Simulation summary

According to LDA, WRu2 [P6_3/mmc] has an electronic DOS in a window of about ±0.2 eV centered on the Fermi energy of 0.879 states/eV per atom. At the LDA level, CuGePSe [R3m] shows an electronic DOS in a window of about ±0.2 eV centered on the Fermi energy of 0.173 states/eV per atom and an avg. Fermi velocity vF of 4.271 10⁵ m/s. According to rev-vdW-DF2, CaFe2Al3 [P4/mmm] ([110], [001] shear strain component = +1.12%) has an electronic DOS in a window of about ±0.2 eV centered on the Fermi energy of 0.932 states/eV per atom, a spin polarisation in the vicinity of the Fermi level of -55.83 %, a largest atomic spin magnetic moment of 0.543 μ_B, an E_strain of 0.493 meV/atom and a τ of 0.934 GPa. At the HSE06 level, InSbNAs [R3m] shows an electronic DOS in a window of about ±0.2 eV centered on the Fermi energy of 0.303 states/eV per atom. At the r2SCAN level, epsilon-Fe3N shows an electronic DOS in a window of about ±0.2 eV centered on the Fermi energy of 0.600 states/eV per atom, a spin polarisation in the vicinity of the Fermi level of -25.25 % and a largest atomic spin magnetic moment of 2.458 μ_B. As measured, it has an ordered moment of 2.2 μB (powder, for Fe, 4.2 K, time-of-flight neutron diffraction). According to r2SCAN+rVV10, Sr2N2Cl [C2/c] has an electronic DOS in a window of about ±0.2 eV centered on the Fermi energy of 0.395 states/eV per atom. At the PBEsol level, RhPt2Zn [Cmmm] (-1.5% biaxial strain in the (001) plane) shows an electronic DOS in a window of about ±0.2 eV centered on the Fermi energy of 0.775 states/eV per atom, an avg. Fermi velocity vF of 5.004 10⁵ m/s and a mean in-plane normal stress in the tension-positive convention of -7.008 GPa. At the PBEsol level, TaNi5Al4 [P4/mmm] shows an electronic DOS in a window of about ±0.2 eV centered on the Fermi energy of 0.549 states/eV per atom, a VRH shear modulus G of 65.33 GPa, a Hill Young's modulus EH of 175.3 GPa, an elastic modulus C11 of 214.2 GPa, an elastic modulus C12 of 178.3 GPa and an elastic modulus C13 of 159.6 GPa. According to r2SCAN-L, VPt [P4/mmm] (+2% (001) biaxial strain, out-of-plane dimension fixed) has an electronic DOS in a window of about ±0.2 eV centered on the Fermi energy of 0.846 states/eV per atom, an avg. Fermi velocity vF of 3.793 10⁵ m/s, an E_strain of 19.42 meV/atom and a mean in-plane normal stress in the tension-positive convention of 10.49 GPa. At the HSEsol level, InAl3N2Sb2 [Cm] shows an electronic DOS in a window of about ±0.2 eV centered on the Fermi energy of 0.117 states/eV per atom. At the LDA level, SnGe8C [R3m] shows an electronic DOS in a window of about ±0.2 eV centered on the Fermi energy of 0.106 states/eV per atom. At the HSE12 level, VCrC [P3m1] shows an electronic DOS in a window of about ±0.2 eV centered on the Fermi energy of 0.341 states/eV per atom and an avg. Fermi velocity vF of 5.535 10⁵ m/s.